DFT results

GGA-PBE run on Sr2HfRuO6 (space group C2/m), -1% biaxial strain in the (100) plane finished: density of states within about 0.2 eV of the Fermi energy = 0.257 states/eV per atom, spin polarization near E_F = -97.78 %, largest local magnetic moment (spin contribution) = 1.447 μB
GGA-PBEsol run on orthorhombic Fe₂Ga (space group Cmmm, No. 65) (remark: doubtful) finished: lattice constant c = 2.505 Å, minimum distance from Ga to its nearest neighbors = 2.505 Å
GLLB-SC run on monoclinic ordered GeS₀.₅Se₀.₅ (space group Cc, No. 9) finished: electron band mass = 0.27 m_0
WC run on rhombohedral Na₂O₆SnW (space group R3̄, No. 148), (0001)-plane biaxial strain: +1.5% finished: calculated lowest direct band-gap energy E_dir = 2.918 eV
GGA-PBEsol run on monoclinic BaBi₂CaGa₂ (space group P2/m, No. 10), under uniaxial strain of +2.4% in the [100] direction finished: calculated bandgap energy = 0.00 eV
r2SCAN meta-GGA run on Nb5C6 (space group P63/mcm), +5.4% shear strain between [11-20] and [0001] finished: calculated bandgap energy = 0.00 eV
MACE-MPA-0 (machine-learned potential) run on monoclinic B₄Co₃Fe₅ (space group Cm, No. 8), (010)-plane biaxial strain: -0.8% finished: mean atomic volume = 8.8 Å³ per atom
PET-OMat-S+D3(BJ) (machine-learned potential) run on cinnabar-type HgTe, (0001)-plane biaxial strain: -1% (remark: without LO-TO splitting) finished: highest-frequency Γ mode without LO–TO splitting = 167 1/cm [expt.: HgTe (zinc blende, F-43m): highest zone-centre phonon = 116 cm⁻¹ (film, 1.5 K, resonant Raman scattering)]
Stillinger-Weber (force field) run on zinc-blende CdSe, (111)-plane biaxial strain: -1.5% (remark: without LO-TO splitting) finished: highest-frequency Γ mode without LO–TO splitting = 265 1/cm [expt.: unstrained CdSe (zincblende, F-43m): zone-centre TO phonon = 169 cm⁻¹ (300 K)]
GGA-PBE run on c-BP finished: mean atomic volume = 11.7 Å³ per atom [expt.: volume = 11.68 Å³/atom (diffraction)]
GGA-PBE run on rhombohedral CHf₂N (space group R3̄m, No. 166), (0001)-plane biaxial strain: +0.5% finished: density of states within about 0.2 eV of the Fermi energy = 0.216 states/eV per atom, mean Fermi speed = 9.185 10⁵ m/s
GGA-PBE run on PtNiSi2 (space group Pmn21), -3.6% biaxial strain in the (010) plane, other dimensions held finished: density of states within about 0.2 eV of the Fermi energy = 0.267 states/eV per atom, strain energy = 47.58 meV per atom, average of the two in-plane principal stresses (tension taken as positive) = -16.58 GPa
DFT-LDA run on h-BN (space group P6₃/mmc, No. 194), (0001)-plane biaxial strain: +2% (remark: doubtful) finished: directionally averaged hole effective mass (harmonic mean) = 0.923 m_0
GGA-PBE run on tetragonal Br₆K₂Sn (space group P4/mnc, No. 128), (001)-plane biaxial strain: +1.2% finished: strain energy = 0.259 meV per atom, average of the two in-plane principal stresses (tension taken as positive) = 0.120 GPa
WC run on KYHf2O6 (space group P4/mmm) (remark: doubtful) finished: directionally averaged hole effective mass (harmonic mean) = 1.242 m_0
DFT-LDA run on ScInSnSiO7 (space group P1) finished: calculated bandgap energy = 2.99 eV
GGA-PBEsol run on orthorhombic Al₂O₅Si (space group Pnnm, No. 58) finished: electron band mass = 0.44 m_0
SevenNet-l3i5 (machine-learned potential) run on hexagonal La₅Si₃ (space group P6₃/mcm, No. 193) finished: E_f = -0.59 eV per atom
rev-vdW-DF2 run on orthorhombic Al₃B₅N₈ (space group Pmm2, No. 25), pressure: 8 GPa finished: distance from B to its farthest first-shell neighbor = 1.628 Å, volume change = -13.12 %
rigid-ion Morse (force field) run on tetragonal BaO₆SrZr₂ (space group P4/mmm, No. 123), under uniaxial strain of +0.75% in the [100] direction finished: strain energy = 0.892 meV per atom, σ (uniaxial, tension positive) = 2.577 GPa
PET-OMAD-S (machine-learned potential) run on tetragonal CdInS₄Sb (space group I4̄, No. 82) finished: lowest optical-branch frequency at the BZ center (negative for an imaginary mode) = 30.31 1/cm
GGA-PBEsol run on WMoN2 (space group Pmm2) finished: density of states within about 0.2 eV of the Fermi energy = 0.504 states/eV per atom, mean Fermi speed = 5.660 10⁵ m/s
GGA-PBEsol run on MgTe3 (space group P-421m) finished: lowest optical-branch frequency at the BZ center (negative for an imaginary mode) = 29.84 1/cm
GFN1-xTB (tight binding) run on InGaAl2P4 (space group Pm), Pm order with 46% unlike pairs finished: mean atomic volume = 22.7 Å³ per atom
GGA-PBE run on rhombohedral ordered Al₁.₅Ga₀.₅S₃ (space group R3, No. 146), under uniaxial strain of +0.75% in the [0001] direction finished: static k value = 18.9
GGA-PBEsol run on GaInSTe₂, nanosheet, fixed InSbSTe₂ cell finished: mean nearest-neighbor separation = 2.775 Å, thickness between the outermost atoms = 6.312 Å, ⟨d_NN⟩ (Ga site, 3-fold coordination) = 2.548 Å
SCAN run on orthorhombic MoSi₆W₂ (space group C222, No. 21), [001]–[010] shear strain: +3% (remark: doubtful: the gap is so narrow that the bands may be crossed or inverted) finished: calculated lowest direct band-gap energy E_dir = 0.747 eV
r2SCAN+D3(BJ) run on trigonal ordered SnS₁.₇₅Se₀.₂₅ (space group P3m1, No. 156) finished: E_f = -0.56 eV per atom
DFT-LDA run on trigonal CoMnNi (space group P3m1, No. 156), (0001)-plane biaxial strain: +3% finished: magnetization M = 0.00 μ_B/atom
PET-OMat-S (machine-learned potential) run on trigonal S (space group P3₁21, No. 152) finished: bulk modulus B = 6 GPa [expt.: S (orthorhombic, Fddd): bulk modulus = 7.7 GPa]
r2SCAN meta-GGA run on Pb2CGe (space group Cm) finished: density of states within about 0.2 eV of the Fermi energy = 0.145 states/eV per atom
GGA-PBEsol run on monoclinic ordered Sn₀.₃₇₅Ge₀.₆₂₅ (space group Cm, No. 8) finished: E_f = 0.09 eV per atom